{"formula": "tetragonal CsAuI3", "sg": "#139", "case": "(100) biaxial strain, ε = +1.2%", "xc": "MACE-MPA-0+D3(BJ) (machine-learned potential)", "volume [Å³/atom]": 42.2, "expt.": "unstrained CsAuI3 (I4/mmm): volume 41.49 Å³/atom (297 K, diffraction)"}
{"formula": "c-Zr3N4", "xc": "PET-OMat-S (machine-learned potential)", "volume [Å³/atom]": 11.2, "expt.": "volume 10.94 Å³/atom (diffraction)"}
{"formula": "Ga2Al2N3P", "sg": "#8", "case": "uniaxially strained by +3.6% along [010]", "xc": "DFT (PBE)", "volume [Å³/atom]": 13.7}
{"formula": "Cd2STe", "sg": "#8", "case": "(010) biaxial strain, ε = +2%", "xc": "PET-OMAD-S+D3(BJ) (machine-learned potential)", "volume [Å³/atom]": 28.7}
{"formula": "B2 LuAu", "sg": "#221", "case": "(001) biaxial strain, ε = +3%", "xc": "LAK", "volume [Å³/atom]": 23.0, "expt.": "unstrained LuAu (Pm-3m): volume 21.35 Å³/atom (diffraction)"}
{"formula": "NiZn5O6", "sg": "P3m1", "xc": "rigid-ion Morse (force field)", "volume [Å³/atom]": 11.7}
{"formula": "hawleyite (CdS)", "case": "P = 2 GPa", "xc": "r2SCAN meta-GGA", "volume [Å³/atom]": 24.7, "expt.": "CdS (F-43m) at ambient pressure: volume 24.81 Å³/atom (diffraction)"}
{"formula": "NbMo", "sg": "#65", "xc": "DFT (PBE)", "volume [Å³/atom]": 16.8}
{"formula": "SiO2", "sg": "Ima2", "case": "+0.5% biaxial strain in the (001) plane", "xc": "DFT (PBEsol)", "volume [Å³/atom]": 18.3, "expt.": "unstrained SiO2 (P3221): volume 12.56 Å³/atom (298 K, diffraction)"}
{"formula": "Mn3SnC", "sg": "#221", "case": "(111) biaxial strain, ε = -1.2%", "xc": "DFT (PBEsol)", "volume [Å³/atom]": 11.2}
{"formula": "LaLuAl2O6", "sg": "#121", "case": "(001) biaxial strain, ε = +1%", "xc": "DFT (PBEsol)", "volume [Å³/atom]": 10.4}
{"formula": "In3AlP4", "sg": "#47", "xc": "DFT (PBEsol)", "volume [Å³/atom]": 19.9}
{"formula": "BaGdSi4", "sg": "Immm", "xc": "SevenNet-0 (machine-learned potential)", "remark": "doubtful: it relaxed to a cell whose proportions differ from the given one's by over 8%", "volume [Å³/atom]": 22.6}
{"formula": "TaNb3N4", "sg": "P-6m2", "case": "+1% biaxial strain in the (10-10) plane", "xc": "MACE-MPA-0 (machine-learned potential)", "volume [Å³/atom]": 11.0}
{"formula": "FeNiC2O6", "sg": "#148", "xc": "PET-OMat-S (machine-learned potential)", "remark": "not the ground state", "volume [Å³/atom]": 9.8}
{"formula": "ZnSiN2", "sg": "R3m", "case": "at 5 GPa", "xc": "DFT-LDA", "volume [Å³/atom]": 10.0}
{"formula": "Ag3Cu3Sn2", "sg": "Pm", "case": "+2.4% biaxial strain in the (001) plane", "xc": "r2SCAN meta-GGA", "volume [Å³/atom]": 16.7}
{"formula": "Sr2HgH6", "sg": "#139", "xc": "PET-OMAD-S (machine-learned potential)", "volume [Å³/atom]": 12.4}
{"formula": "RuPt", "sg": "#187", "case": "P = 6 GPa", "xc": "DFT (PBEsol)", "volume [Å³/atom]": 13.9}
{"formula": "Al3PAsSb", "sg": "P3m1", "xc": "DFT (PBEsol)", "volume [Å³/atom]": 24.0}
{"formula": "YHfN2", "sg": "#123", "xc": "PET-OMat-S (machine-learned potential)", "volume [Å³/atom]": 13.0}
{"formula": "Hf3Ru2CoAs3", "sg": "#38", "case": "(001) biaxial strain, ε = -0.75%", "xc": "MACE-MPA-0 (machine-learned potential)", "volume [Å³/atom]": 15.8}
{"formula": "HfTaNbZrO8", "sg": "#35", "case": "uniaxially strained by +3% along [100]", "xc": "r2SCAN meta-GGA", "volume [Å³/atom]": 12.5}
{"formula": "BaH2", "sg": "Fm-3m", "xc": "DFT (PBEsol)", "volume [Å³/atom]": 20.4, "expt.": "BaH2 (Pnma): volume 18.54 Å³/atom (diffraction)"}